DFT-PBE run on C49 Si₂Zr, (001) plane strained biaxially by +3.6% finished: atomic volume = 18 Å³ per atom; vs observed: unstrained Si2Zr (Cmcm): volume = 16.79 Å³/atom (diffraction)